compound, space group, system, method, remark, work function Φ [eV], measured
HfSiS, No. 129, "(1 0 0) slab, 8.8 Å thick film", WC, -, 4.45, -
Al, -, "(1 1 1) slab, 16.2 Å thick film", PBEsol, -, 4.10, "work function 4.24 eV (fcc, (111) face)"
InYN2, No. 123, "(1 1 0) slab, 7.2 Å thick film", r2SCAN, -, 3.82, -
TaNbC2, R-3m, "(11-20) surface, 7.9 Å film", PBEsol, -, 3.99, -
Ni4GeSi, -, "(010) film, about 10 Å thick (on the ordered crystal's own axes), with Pt for the outermost Ge", PBE, -, 4.42, -
hexagonal BiNa3, No. 194, "(0001) slab, 14.0 Å thick film", r2SCAN, -, 3.86, -
NiRuGe2, No. 26, "(0 1 0) slab, 6.2 Å thick film", r2SCAN, -, 4.22, -
LaScSi, I4/mmm, "(100) surface, 6.5 Å film", PBE, -, 3.19, -
Sn2W, No. 180, "(0001) slab, 10.0 Å thick film", r2SCAN, -, 4.20, -
hcp Ag, No. 194, "(11-20) slab, 8.6 Å thick film", PBE, -, 4.20, Ag (Fm-3m): work function 4.3 eV (approximate)
Ti2N, No. 166, "(11-20) slab, 6.0 Å thick film", PBEsol, -, 3.29, -
TiN, -, "(110) film, about 8 Å thick, with Hf for the outermost Ti", PBE+rVV10L, -, 3.80, -
ZrSiTe, No. 129, "(1 0 0) slab, 5.5 Å thick film", PBE, -, 4.41, -
Al2Ru, No. 139, "(1 0 0) slab, 7.9 Å thick film", TPSS, -, 4.26, -
MoGeSi, No. 107, "(1 1 0) slab, 9.3 Å thick film", PBEsol, -, 4.20, -
CrSb, -, "(10-10) surface slab, approximately 10 Å thick", PBEsol, -, 4.85, -
CoFeO4, No. 10, "two-dimensional (2D) nanosheet, 1 ML", PBE+D3(BJ), -, 7.51, -
Nb2TaC3, No. 164, "(10-10) slab, 5.5 Å thick film", PBE, -, 4.02, -
CsCl-type RhMn, -, "(1 1 0) slab, 6.3 Å thick film", PBEsol, -, 4.71, -
HfCo2Si2, No. 139, "(1 0 0) slab, 3.7 Å thick film", SCAN, -, 4.74, -
AlMnY, -, "(100) surface slab, ~10 Å thick, indexed on the ordered crystal's axes, outermost Al replaced by As", PBE, doubtful, 3.41, -
AgPt, No. 187, "(11-20) slab, 4.2 Å thick film", PBE, -, 4.69, -
NbP, No. 187, "(11-20) slab, 8.2 Å thick film", PBEsol, -, 4.08, -
NbN, -, "(10-10) surface slab, ~10 Å thick, outermost Nb replaced by Mo", HSE06, doubtful: this k-mesh is coarse for a metal, 3.52, -
Bi3Se4, No. 166, "two-dimensional (2D) nanosheet, 1 ML", PBE+D3(BJ), -, 4.51, -
HfSeTe, No. 156, "two-dimensional (2D) nanosheet, 3-layer stack", MS2, doubtful, 5.01, -
PtS2, No. 58, "(0 0 1) slab, 5.5 Å thick film", revPBE, -, 4.90, -
WNbS4, No. 6, "two-dimensional (2D) nanosheet, 1 ML", r2SCAN, -, 6.06, -
Re2SiGe, No. 4, "(1 0 0) slab, 9.6 Å thick film", r2SCAN, -, 4.53, -
NbP2, No. 12, "(1 0 0) slab, 15.4 Å thick film", r2SCAN, -, 3.70, -
NiSi2, -, "(111) surface slab, ~12 Å thick, outermost Si replaced by Ti", PBE, -, 3.35, -
SnZnTi2, No. 47, "(1 1 0) slab, 11.8 Å thick film", r2SCAN, -, 4.24, -